LaYO3 (P3m1), at 1.5 GPa by DFT-PBEsol (remark: doubtful) → directionally averaged hole effective mass (harmonic mean) 1.117 mₑ
Cu (Fm-3m), -2.4% biaxial strain in the (001) plane by rVV10 → atomic volume 12.0 Å³/atom; vs experiment: unstrained Cu (Fm-3m): volume 11.81 Å³/atom (diffraction)
B1 TiC by DFT-PBEsol → electronic DOS in a window of about ±0.2 eV centered on the Fermi energy 0.149 states/eV per atom, polarization-averaged intraband plasma energy 3.601 eV, ρ × λ (directional average) 23.47 10⁻¹⁶ Ω m²
AlSb (F4̄3m, no. 216), at 2 GPa by PET-OMAD-S (machine-learned potential) → shear modulus (VRH average) 29.94 GPa, Hill Young's modulus E_H 77.14 GPa, elastic stiffness coefficient c11 87.33 GPa, elastic stiffness coefficient c12 47.50 GPa, elastic stiffness coefficient c44 39.34 GPa, Hill-averaged Poisson ratio 0.288; vs experiment: AlSb (F-43m) at ambient pressure: shear modulus 31.9 GPa, Young's modulus 83 GPa (polycrystal, 298 K), C12 44.27 GPa (single crystal, 300 K); AlSb (sphalerite, F-43m) at ambient pressure: C11 89.39 GPa (300 K, ultrasonic wave propagation), C44 41.55 GPa (300 K, ultrasonic wave propagation); AlSb (zincblende, F-43m) at ambient pressure: Poisson's ratio 0.33
PbCdSe2 (R-3m) by DFT-PBEsol (remark: doubtful: the gap is so narrow that the bands may be inverted) → directionally averaged hole effective mass (harmonic mean) 0.411 mₑ
Heusler SnAg₂Li by DFT-PBEsol → incompressibility 75 GPa
AlVNAs (P3m1, no. 156) by DFT-PBEsol → total magnetic moment per atom 0.51 Bohr magnetons per atom
rhombohedral TiBaO₃, +1.5% biaxial strain in the (0001) plane by DFT-r2SCAN → out-of-plane strain ε_⊥ for the (0001) orientation -0.371 %